Simulation summary

At the HSE06+D3 level, Bi4GeTe7 in P-3m1, no. 164 shows a calculated E_gap of 0.73 eV. Measurements on Bi4GeTe7 (P-3m1) find a band gap of 0.17 eV (layered, alternating Bi2Te3 quintuple and GeBi2Te4 septuple layers, PbBi4Te7 type, single crystal, 23 K, ARPES).
At the G0W0 with spin-orbit coupling level, YTa3O9 in P21/m, no. 11 shows a calculated E_gap of 5.20 eV.